DFT results

[PBE+D3(BJ)] ordered Mg0.5Hg0.5O5 in C2/m: volume = 13.2 Å3/atom
[DFT-PBEsol] TiMoN2 in P-3m1 (remark: doubtful: it includes the strain energy of another functional's geometry): relative energy vs. P63/mmc ordering = 8.526 meV per atom
[PBE0@PBE] ordered Ge0.5Si0.5O2 in I4_1md: calculated band gap Eg = 5.76 eV
[PBE+D3(BJ)] ordered Cd0.5Hg0.5Cl2 in P-4m2: formation enthalpy = -0.87 eV/atom
[GFN1-xTB (tight binding)] CSi2 in P-3m1, -0.75% uniaxial strain along [11-20] (remark: doubtful: it relaxed to a cell whose proportions differ from the given one's by over 8%): volume = 14.4 Å3/atom
[DFT-PBEsol] RbCuVN2 in P-4m2: electronic DOS in a window of about ±0.2 eV centered on the Fermi energy = 0.433 states/eV per atom, spin polarisation in the vicinity of the Fermi level = 39.69 %, largest local magnetic moment (spin contribution) = 0.839 μ_B
[MACE-MPA-0 (machine-learned potential)] CoPdNi2Si8 in Cm, +0.8% biaxial strain in the (010) plane: volume = 14.1 Å3/atom
[GW (G0W0@PBE)] SiZrO4 in I-4m2: calculated band gap Eg = 5.28 eV [expt.: SiZrO4 (amorphous): band gap 6.0 eV]
[MACE-MPA-0 (machine-learned potential)] SnHf3O8 in Immm: formation enthalpy = -3.22 eV/atom
[PET-OMat-S (machine-learned potential)] TaRuRhCo in Pmmm (remark: without LO-TO splitting): top zone-centre optical mode = 221 cm-1
[rev-vdW-DF2] LiGaTe2 in R3m, on the lattice of LiAlTe2: calculated band gap Eg = 0.00 eV [expt.: unstrained LiGaTe2 (chalcopyrite, I-42d): band gap 2.31 eV]
[DFT-PBEsol] In2AlAs3 in Cc, +2% biaxial strain in the (010) plane: a = 7.423 angstrom, cell parameter along the b axis = 12.46 angstrom, lattice constant c = 7.423 angstrom, crystal density = 4.938 g/cm^3, ⟨dNN⟩ = 2.535 angstrom, shortest As nearest-neighbour distance = 2.472 angstrom
[DFT-PBEsol] ordered ReS1.5Se0.5, free-standing 2D crystal: ⟨dNN⟩ = 2.402 angstrom, thickness d from the bottommost to the topmost atom = 3.410 angstrom, a = 3.029 angstrom, cell parameter along the b axis = 5.706 angstrom, average of the 6 shortest interatomic distances from the Re site = 2.433 angstrom
[revTPSS] MoP in P6_3/mmc, started as P63/mmc: electronic DOS in a window of about ±0.2 eV centered on the Fermi energy = 0.420 states/eV per atom
[WC] Co4Pd3Ni in Amm2, -2% biaxial strain in the (001) plane: electronic DOS in a window of about ±0.2 eV centered on the Fermi energy = 0.969 states/eV per atom, spin polarisation in the vicinity of the Fermi level = -70.55 %, largest local magnetic moment (spin contribution) = 1.812 μ_B
[r²SCAN0] ScSnGeSbSe5 in P3m1, -2% biaxial strain in the (0001) plane: calculated band gap Eg = 1.10 eV
[SevenNet-l3i5+D3(BJ) (machine-learned potential)] Na2BiNbO6 in R3: bulk modulus K = 125 GPa
[DFT-r2SCAN] WReS3Se in P3m1: net magnetic moment μ = 0.14 μB per atom
[DFT-PBEsol] Pt2Sn in P6_3/mmc, at 20 GPa: electronic DOS in a window of about ±0.2 eV centered on the Fermi energy = 0.383 states/eV per atom
[MACE-MPA-0 (machine-learned potential)] ordered Ta1.5Nb1.5Zn2 in Amm2: polycrystalline shear modulus in the Voigt-Reuss-Hill approximation = 46.06 GPa, Young's modulus (Voigt–Reuss–Hill average) = 126.1 GPa, Voigt-Reuss-Hill Poisson ratio ν_VRH = 0.369, polycrystalline longitudinal elastic wave velocity vl = 4.541 km/s, transverse elastic wave velocity in the polycrystal = 2.070 km/s, Debye temperature (elastic) = 271.6 K
[DFT-PBEsol] ordered NiGe0.5Si0.5 in P2_1/m: volume = 12.5 Å3/atom
[DFT-PBEsol] Hf2ZrGeO8 in I-42m: formation enthalpy = -3.18 eV/atom
[DFT-r2SCAN] SnPtS2Se2 in P2/m (remark: doubtful: it includes the strain energy of another functional's geometry): formation enthalpy = -0.47 eV/atom
[DFT-PBE] HfNi2 in Fd-3m, on the lattice of HfW2: largest local magnetic moment (spin contribution) = 0.000 μ_B
[rev-vdW-DF2] PbSiC2 in P-3m1: electronic DOS in a window of about ±0.2 eV centered on the Fermi energy = 0.445 states/eV per atom
[r²SCAN+D3(BJ)] GeO2 in P6222, on the lattice of TiO2 (remark: without LO-TO splitting): top zone-centre optical mode = 860 cm-1 [expt.: unstrained GeO2 (rutile, P42/mnm): highest zone-centre phonon 870 cm⁻¹ (single crystal, nonpolarized backscattering Raman)]
[DFT-r2SCAN] orthorhombic NiGe in Pnma (remark: doubtful: it includes the strain energy of another functional's geometry): formation enthalpy = -0.27 eV/atom
[DFT-PBEsol] Pt, at 4 GPa: calculated band gap Eg = 0.00 eV [expt.: Pt (Fm-3m) at ambient pressure: band gap 0 eV (a metal, no gap)]
[AM05] Zn3STe2 in C222: volume = 25.0 Å3/atom
[DFT-PBEsol] HfTi2MoN4 in P3m1, at 4.5 GPa: volume = 9.8 Å3/atom
[rev-vdW-DF2] Ge2SbGaTe5 in P3m1, +2.4% biaxial strain in the (0001) plane, other dimensions held: strain energy = 9.250 meV per atom, avg. in-plane stress (+ = tension) = 2.103 GPa
[PET-OMat-S (machine-learned potential)] Co3Pt2Mn2 in I4/mmm: volume = 12.2 Å3/atom